Calculated properties

| Formula | Space group | Case | Method | Theoretical smallest direct gap [eV] | measured |
|---|---|---|---|---|---|
| YZnAsO | P4/nmm | on the lattice of YZnPO | M06-HF | 6.268 | unstrained YZnAsO (P4/nmm): band gap = 1.9 eV (optical) |